DFT results

formula, case, experiment, theory, result
rock-salt lead sulfide, R3m starting geometry, "Poisson's ratio = 0.27 (cubic, polycrystal, 293 K), longitudinal speed of sound = 3460 m/s (NaCl type), transverse speed of sound = 2.049 km/s (295 K, Voigt-Reuss-Hill average of measured elastic constants), Debye temperature = 227 K (200 K, calorimetric)", PET-MAD-S 1.6 (machine-learned potential), Poisson's ratio νH in the Hill approximation 0.291; aggregate compressional wave velocity VP 3.545 km/s; transverse sound velocity vt of the polycrystalline aggregate 1.924 km/s; Debye temperature from elastic constants 213.6 K
CdTe (cadmium telluride), -, "Poisson's ratio = 0.41 (zincblende), longitudinal speed of sound = 3.4 km/s (zincblende, 300 K), transverse speed of sound = 1.7 km/s (zincblende, 300 K), Debye temperature = 162 K (cubic, 300 K)", r2SCAN, Poisson's ratio νH in the Hill approximation 0.343; aggregate compressional wave velocity VP 3.250 km/s; transverse sound velocity vt of the polycrystalline aggregate 1.591 km/s; Debye temperature from elastic constants 162.7 K
rock-salt silver chloride, -, "Poisson's ratio = 0.41 (cerargyrite), longitudinal speed of sound = 3.132 km/s (rock salt, 293 K, Hill average of single-crystal constants, ultrasonic pulse), transverse speed of sound = 1.206 km/s (rock salt, 300 K, Hill average of single-crystal constants, ultrasonic pulse), Debye temperature = 183 K (298 K, calorimetric, fitted to room-temperature data)", PBE+D3, Poisson's ratio νH in the Hill approximation 0.417; aggregate compressional wave velocity VP 3.290 km/s; transverse sound velocity vt of the polycrystalline aggregate 1.244 km/s; Debye temperature from elastic constants 151.5 K
GaP (gallium phosphide), -, "Poisson's ratio = 0.305 (298 K), Vickers hardness = 940 kgf/mm² (sphalerite, 50 g load, square pyramid), longitudinal speed of sound = 6.3 km/s, transverse speed of sound = 3.75 km/s, Debye temperature = 445 K (zincblende)", r2SCAN, Poisson's ratio νH in the Hill approximation 0.225; HV (empirical estimate) 8.947 GPa; aggregate compressional wave velocity VP 6.363 km/s; transverse sound velocity vt of the polycrystalline aggregate 3.790 km/s; Debye temperature from elastic constants 458.1 K